DFT results

## Ge1 S1 Sc2 (No. 166)
r²SCAN results
heat of formation: -1.53 eV atom⁻¹

## Cs2 Te4 Ti1 Zn1 (No. 121)
HSE06 results
heat of formation: -0.90 eV atom⁻¹

## Br4 Cs4 Fr1 H1 (No. 87), under uniaxial strain of -1.5% in the [100] direction
GGA-PBEsol results
calculated bandgap energy: 2.90 eV

## Po1 S3 Sr4 (No. 221)
optB88-vdW results
average volume per atom: 30.9 Å3/atom

## rock salt strontium monoxide
GGA-PBEsol results
average volume per atom: 16.9 Å3/atom
expt.: volume 17.18 Å³/atom (diffraction)

## half-Heusler TiPtGe (No. 216)
GW (G₀W₀@HSE06) results
calculated bandgap energy: 1.45 eV

## ilmenite-type magnesium metagermanate (No. 148), under uniaxial strain of +0.5% in the [0001] direction
GGA-PBEsol results
average volume per atom: 9.8 Å3/atom
expt.: unstrained MgGeO3 (R-3): volume 9.67 Å³/atom (diffraction)

## Br2 Cl3 I1 Rb2 S1 (No. 42), in the unit cell of Cs₂SICl₃Br₂
HSE06 results
calculated bandgap energy: 2.26 eV

## SrAuAs (P63/mmc)
r²SCAN results
average volume per atom: 24.8 Å3/atom

## lutetium oxyselenide (No. 164)
AM05 results
average volume per atom: 16.0 Å3/atom

## Se4 Sn1 Zn2 (No. 82), pressurized to 1.5 GPa
r²SCAN results
unit-cell edge length a: 5.564 Å
unit cell dimension c: 11.20 Å
mass per unit volume: 5.416 g/cm3
avg. NN distance r_NN: 2.462 Å
shortest Sn–neighbor distance in the first coordination shell: 2.541 Å
maximum distance from Sn to its first-shell neighbors: 2.541 Å

## MgZn3Se3Te (Amm2)
GGA-PBEsol results
average volume per atom: 24.7 Å3/atom

## Al8P5Sb3 (Pm)
r²SCAN results
average volume per atom: 23.5 Å3/atom

## Ca3Pt2Au (P4/mmm)
GGA-PBEsol results
frequency of the lowest Γ-point optical mode (negative values denote imaginary frequencies): 55.00 cm-1

## Ag1 Cu1 Sn1 (No. 26)
PET-OMat-S (machine-learned potential) results
maximum zone-centre phonon frequency ω_max of the modelled cell: 191.3 cm-1

## ordered CoNiAs₀.₅P₀.₅ (No. 74)
r²SCAN results
remark: doubtful: the cell and its end members may not have kept one structure
energy relative to the composition-weighted average of CoNiP and CoNiAs in their P4/nmm forms: 12.58 meV atom⁻¹

## ordered In₀.₈Al₀.₂As₀.₄Sb₀.₆ (No. 8)
HSE06 results
m_e*: 0.04 m₀

## Al1 Mo1 W2 (No. 40)
PET-MAD-S 1.6 (machine-learned potential) results
frequency of the lowest Γ-point optical mode (negative values denote imaginary frequencies): 114.2 cm-1

## Mg1 S2 (No. 205), biaxial ε_∥ = -1%, (001) plane
GW (G₀W₀@r²SCAN) results
calculated minimum direct band gap: 4.417 eV

## Hf1 S3 Se5 Sn3 (No. 156), under uniaxial strain of +0.5% in the [112̄0] direction
r²SCAN+D3(BJ) results
mean ε_trans: -0.131 %

## zinc blende cadmium(II) selenide, under uniaxial strain of +1.5% in the [110] direction
LDA results
remark: without LO-TO splitting
highest Γ-point phonon frequency: 177 cm-1
expt.: unstrained CdSe (zincblende, F-43m): zone-centre TO phonon 169 cm⁻¹ (300 K)

## Ba1 Cu2 O2 (No. 141), +1.5% [100]/[001] shear strain
rigid-ion Morse (force field) results
remark: doubtful: it relaxed to a cell whose proportions differ from the given one's by over 8%
frequency of the lowest Γ-point optical mode (negative values denote imaginary frequencies): -38.61 cm-1

## WC-type tantalum(IV) carbide (No. 187)
r²SCAN results
average DOS within approximately ±0.2 eV of the Fermi level: 0.794 states/eV per atom
⟨v_F⟩: 3.779 10⁵ m/s

## O4 Pb1 Zr1 (No. 109)
HSE06 results
calculated bandgap energy: 2.42 eV

## ordered Rb₂Se₀.₅Te₀.₅ (No. 166), ε_biax = -3.6% in the (112̄0) plane, all other strains zero
GGA-PBEsol results
static ε_r: 5.6

## Co1 Ni2 Pt5 (No. 139)
N12 results
average volume per atom: 13.6 Å3/atom

## AlInGa2O4F4 (Amm2)
GGA-PBEsol results
average electronic part of the relative permittivity: 3.157
isotropically averaged refractive index n(λ → ∞): 1.777

## Mn1 Te4 Ti1 (No. 164)
r²SCAN+rVV10 results
average volume per atom: 27.1 Å3/atom

## ordered Cs₀.₅Na₀.₅MgAs₀.₅P₀.₅ (No. 44)
PET-MAD-S 1.6 (machine-learned potential) results
isotropic shear modulus μ (Hill approximation): 13.75 GPa
E_VRH: 34.59 GPa
maximum zone-centre phonon frequency ω_max of the modelled cell: 369.4 cm-1
energy relative to the composition-weighted average of CsNaMg₂P₂ and CsNaMg₂As₂ in their P4mm forms: 0.705 meV atom⁻¹
polycrystalline Poisson's ratio ν (Hill average): 0.258
polycrystalline longitudinal sound velocity: 3.701 km/s

## Ag1 Cu1 Te4 Tl2 (No. 82)
GGA-PBEsol results
remark: without LO-TO splitting
highest Γ-point phonon frequency: 175 cm-1

## Ag2 Pd1 Sn1 (No. 38), in the unit cell of Ag₂InSn
SG4 results
average DOS within approximately ±0.2 eV of the Fermi level: 0.367 states/eV per atom
⟨v_F⟩: 6.242 10⁵ m/s

## Sc2Mn2Ni3Ru (Fmmm)
SevenNet-l3i5 (machine-learned potential) results
incompressibility: 138 GPa